DFT results

Crystal  Space group  Method  Volume [A^3/atom]  lab value
La2 Zn1  I4/mcm  r2SCAN  28  -
NaAgCo2O4  P-1  r2SCAN  10  -
Ge1 O2  P63/mmc  PET-OMat-S (machine-learned potential)  21  Ge1 O2 (P42/mnm): volume = 9.26 Å³/atom (diffraction)
S1 Te3 W2  Cm  rev-vdW-DF2  24  -
B1 Fe1 Ni1  Ima2  PBEsol  9  -
Hf1 O3 Zn1  R3c  PBE  12  -
As4 C1 Zr4  I4/mmm  PBEsol  26  -
ZnIn2Te4  I-42m  PBE+D3(BJ)  34  -
Au1 Zn1  P63/mmc  PBEsol  18  Au1 Zn1 (Pm-3m): volume = 15.58 Å³/atom (diffraction)
Ge1 O4 Sn1  Pmn21  PBE  11  -
Nb1 Ta10 V1  C2/m  r2SCAN  18  -
Cu1 Ni1  P4/nmm  EAM (force field)  11  -